[HSE06 hybrid DFT] Li2MnCrO4 (C2/m): theoretical electronic band gap = 2.75 eV
[Boltzmann equation in r2SCAN, with Se's mass set to 127.6] Zn4Se3S (R3m), temperature: 300, mass of: Se, mass: 127.6: share of κ_lat due to interband phonon tunnelling at room temperature (r2SCAN, Boltzmann equation, mass substitution on one element) = 1.37 %, four-phonon contribution to the total scattering rate of heat-carrying phonons at room temperature with one element's mass modified (BTE, r2SCAN) = 14.6 %, mean free path Λ50 at which the normalized cumulative κ_lat reaches 0.5 (r²SCAN BTE, one element's mass modified, T = 300 K) = 222.7 nm, lattice thermal conductivity along the a axis at room temperature from the Boltzmann transport equation in r2SCAN with the atomic mass of one element changed = 15.37 W m-1 K-1, κl,b (300 K, BTE, r2SCAN, mass substitution on one element) = 15.37 W m-1 K-1, c-axis lattice thermal conductivity at room temperature from the Boltzmann transport equation in r2SCAN with the atomic mass of one element altered = 12.29 W m-1 K-1
[a photodiode's simulation (drift-diffusion, with HSE06's gap and AMSET on r2SCAN's bands)] alpha-zinc dichloride: bandwidth (BW) as a photodiode = 3.57 GHz, bandwidth-efficiency product = 3.55 GHz, saturation current density J_sat = 440.1 A/cm², QE at 213 nm = 100 %
[r2SCAN meta-GGA] Sr2OTe (P4/nmm): crystallographic density Dx = 4.23 g/cm3, decomposition energy (negative if stable) = 255 meV per atom, E_coh per atom = 4.43 eV/atom
[r2SCAN meta-GGA] Mg3ZnSe4 (P-43m), temperature: 300, grain: 1: lattice thermal conductivity along the c axis at room temperature (BTE, r2SCAN) = 16.21 W m-1 K-1
[HSE06 hybrid DFT] InPO4 (Pnma): ΔEf = -2.12 eV/atom
[DFT (PBEsol)] Ba2CuGeSi2 (Fmmm): ρ(300 K) for 8 nm × 8 nm wire = 115.8 μΩ cm
[r2SCAN meta-GGA] Sr9Pb3O2(11-20) (P-3m1): surface energy = 0.56 J m⁻²
[r2SCAN with spin-orbit coupling, by independent particles and with the shift to HSE06's gap, where absorption reaches 1 per μm] lanthanum copper oxytelluride (LaCuOTe) (P4/nmm), gap: HSE06, wavelength: 589, thickness: 500: threshold energy hν for an absorption coefficient of 1 per μm including the spin-orbit interaction = 2.28 eV
[DFT (PBEsol)] Hf4PdCu(010) (Cmmm): surface energy = 1.93 J m⁻²
[HSE06 hybrid DFT] LiBaSb (P63/mmc): theoretical lowest direct bandgap = 1.45 eV
[r2SCAN meta-GGA] Sr6Mg23 (Fm-3m): magnetic moment = 0.00 μ_B/atom
[r2SCAN+U with the gap of HSE06, with independent particles] ZnV13O18 (P1): 193 nm k value of the film = 0.59, Re(ñ) of the film at 193 nm = 2.39
[r2SCAN meta-GGA] Sr2CaSbO6 (P21/c): elastic shear modulus = 54 GPa, Young's modulus = 140 GPa
[r2SCAN+rVV10, from the optical spectrum] CuAsTe (Pnma), wavelength: 2500, thickness: 10: ħω_p (Drude) = 1.85 eV
[r2SCAN meta-GGA] TiCuGa2(111) (P4/mmm): work function φ = 4.35 eV
[Boltzmann equation in r2SCAN+rVV10] zinc-blende cadmium sulphide (F-43m): fraction of the phonon thermal conductivity carried by interband tunneling at room temperature (r2SCAN BTE) = 0.63 %, lattice thermal conductivity anisotropy ratio κ_max/κ_min at room temperature (BTE, r2SCAN) = 1.00, smallest eigenvalue of the κL tensor at room temperature (r2SCAN-BTE) = 12.83 W m-1 K-1, mean relative phonon linewidth at room temperature (BTE, r2SCAN) = 0.92 %, κl,avg (300 K, phonon BTE, r2SCAN) = 12.83 W m-1 K-1; vs experiment: CdS (P63mc): thermal conductivity 20 W/(m K) (283 K, handbook value)
[r2SCAN meta-GGA] Hf5ZrC4 (C2/m): crystallographic density Dx = 11.41 g/cm3, decomposition energy (negative if stable) = 78 meV per atom, E_coh per atom = 7.68 eV/atom, D(EF) = 0.59 per eV per atom
[DD-RSH-CAM with spin-orbit coupling] Ti2SnO6 (P42/mnm): theoretical electronic band gap = 4.22 eV
[r2SCAN+rVV10] BaHgSn2 (Cmcm): ΔEf = -0.55 eV/atom
[Meep, on r2SCAN] MnP-type MoAs (Pnma): 365 nm extinction ratio as a wire-grid polarizer = 38.1 dB, wire grid polarizer transmission (365 nm) = 63 %
[r2SCAN meta-GGA] NiZnAl4 (I41/amd): electrical resistivity due to phonon scattering at room temperature in the direction of highest conductivity (r²SCAN plus any spin-orbit coupling correction) = 5.94 μΩ cm
[an optimally tuned hybrid (PBE-based, with a spin-orbit correction)] Ba3Lu4O9 (R3): min. direct gap minus Eg (optimally tuned hybrid DFT) = 0.00 eV
[r2SCAN meta-GGA] Fe2Ir (Cmcm): crystallographic density Dx = 12.90 g/cm3, decomposition energy (negative if stable) = 20 meV per atom, E_coh per atom = 5.64 eV/atom, D(EF) = 0.41 per eV per atom